HfNiGeSi in Pm, -2.4% biaxial strain in the (001) plane / GGA-PBEsol / volume per atom: 14.9 Å³/atom
trigonal HgPbBi2 in P3m1, trigonal / GGA-PBEsol / volume per atom: 38.6 Å³/atom
tetragonal SrAgSBr in P4/nmm, tetragonal / GGA-PBEsol / volume per atom: 24.8 Å³/atom
trigonal SbBP2 in P3m1, trigonal / GGA-PBEsol / volume per atom: 17.2 Å³/atom
monoclinic InCu7O4 in P2/m, monoclinic / r2SCAN+rVV10 / volume per atom: 13.9 Å³/atom
InTe in R3m / PBE+D3(BJ) / volume per atom: 35.2 Å³/atom [measured: InTe (Fm-3m): volume 29.22 Å³/atom (diffraction)]
rhombohedral Sn2SSe in R-3m, rhombohedral / PET-OMAD-S (machine-learned potential) / volume per atom: 24.9 Å³/atom
KBiO2 in R-3m / GGA-PBE / volume per atom: 17.9 Å³/atom [measured: KBiO2 (C2/c): volume 18.92 Å³/atom (diffraction)]
rhombohedral Ru3Co3Ni in R3m, rhombohedral / MACE-MPA-0 (machine-learned potential) / volume per atom: 12.5 Å³/atom
tetragonal PtNiSi2 in P4mm, tetragonal, uniaxial [100] strain of +1% / r²SCAN / volume per atom: 13.1 Å³/atom
LaYGa2O6 in R32, -1% uniaxial strain along [0001] / GGA-PBEsol / volume per atom: 11.3 Å³/atom
2H-CuInO2 in P63/mmc, hexagonal, (0001) plane strained biaxially by -1.2% / MACE-MPA-0 (machine-learned potential) / volume per atom: 14.2 Å³/atom [measured: unstrained CuInO2 (R-3m): volume 13.60 Å³/atom (diffraction)]
monoclinic InAlP2 in Cm, monoclinic / MACE-MPA-0 (machine-learned potential) / volume per atom: 23.5 Å³/atom
monoclinic Ga3AlO6 in Cm, monoclinic / GGA-PBEsol / volume per atom: 10.3 Å³/atom
orthorhombic Ta2NbWO8 in Imm2, orthorhombic / GGA-PBEsol / volume per atom: 11.5 Å³/atom
tetragonal WMoN in I41md, tetragonal, uniaxial [110] strain of +1% / GGA-PBE / volume per atom: 12.2 Å³/atom
Hf2Ta3Nb2C7 in I4mm, +1% biaxial strain in the (001) plane / MACE-MPA-0 (machine-learned potential) / volume per atom: 11.8 Å³/atom
rhombohedral SnGe in R-3m, rhombohedral, (0001) plane strained biaxially by -1.5% / MACE-MPA-0 (machine-learned potential) / volume per atom: 28.4 Å³/atom
Hg2STe in R3m / GGA-PBEsol / volume per atom: 29.9 Å³/atom
tetragonal NbRe2 in I4/mmm, tetragonal / optB88-vdW / volume per atom: 16.1 Å³/atom
SnSi2 in P3m1, -1.2% biaxial strain in the (0001) plane / CHGNet 0.3.0 (machine-learned potential) (remark: doubtful: it relaxed to a cell whose proportions differ from the given one's by over 8%) / volume per atom: 24.7 Å³/atom
monoclinic TaWSe4 in C2/m, monoclinic / optB88-vdW / volume per atom: 22.1 Å³/atom
trigonal InGa2P3 in P3m1, trigonal / GGA-PBEsol / volume per atom: 21.8 Å³/atom
rhombohedral PbSn in R-3m, rhombohedral, (10-10) plane strained biaxially by +1.5% / GGA-PBE / volume per atom: 30.3 Å³/atom